Computed values

compound	space group	functional	volume [Å³/atom]	experimental value
TaSe2 (tantalum diselenide)	R-3m	r2SCAN+rVV10	22.2	TaSe2 (P63/mmc): volume = 21.75 Å³/atom (diffraction)
Be2PoTe	I-42d	r2SCAN meta-GGA	23.9	-
Mg11Al2O2(NH)2(CN2)9Cl2	P-3m1	r2SCAN+rVV10	11.1	-
Sb11S18	P1	r2SCAN+rVV10	25.4	-
CmTi2O6	C2/m	r2SCAN+U	12.5	-
LiLa3SnTe3	Cc	r2SCAN+rVV10	29.7	-
rock-salt yttrium monosulfide	Fm-3m	r2SCAN meta-GGA	21.1	volume = 20.65 Å³/atom (diffraction)
MoNdN3	R3c	r2SCAN meta-GGA	12.8	-
Th4Ge3Bi	Pm-3m	r2SCAN+rVV10	29.6	-
Ti2ZrO6	Pnma	HSE06 hybrid DFT	10.5	-
Zr2ON2	C2/c	DFT (PBEsol)	12.6	-
Mg5O4Te	P-42_1m	r2SCAN meta-GGA	16.3	-
Hf6O14C	P-1	r2SCAN meta-GGA	11.5	-
Ba2AlTaO6	P63mc	HSE06 hybrid DFT	13.5	-
BaBiInWO6	P21/m	r2SCAN meta-GGA	15.7	-
V2LaSr2O7	P2_1/m	r2SCAN meta-GGA	12.6	-